Calculations on FeS (iron(II) sulfide) (P4/nmm) with PBEsol+DMFT yield a computed electronic band gap of 0.00 eV. Experimentally, FeS (hexagonal troilite, P-62c) has a band gap of 0.04 eV.
Calculations on CdSnZn2Te4 (I-4) (-0.75% uniaxial strain along [001]) with vdW-DF2 yield a strain energy of 0.120 meV atom⁻¹ and a uniaxial stress σ (positive in tension) of -0.112 GPa.
With TPSS, we obtain for TiNbGe2As2 (P4mm) a density of states N(E) averaged over approximately EF ± 0.2 eV of 0.281 states/eV per atom.
Calculations on BaNb2O6 (barium metaniobate) (C2/m) with PBEsol (remark: without LO-TO splitting) yield a highest optical phonon frequency at Γ of 838 cm⁻¹.
Calculations on Ni3FeAl4 (P4/mmm) with HSE12s yield an atomic volume of 11.5 Å3/atom.
Calculations on Ti2Fe3P2 (R3m) (in the unit cell of Ti2Ru3P2) with HSE06 yield a computed electronic band gap of 1.49 eV.
With MACE-MPA-0 (machine-learned potential), we obtain for LaNiCuGa (R3m) (+1.5% axial strain in the [1-100] direction) a lowest zone-centre optic mode frequency (negative when imaginary) of 71.65 cm⁻¹.
Calculations on Mo2C (dimolybdenum carbide) (P-31m) with HSE06 yield an atomic volume of 12.2 Å3/atom.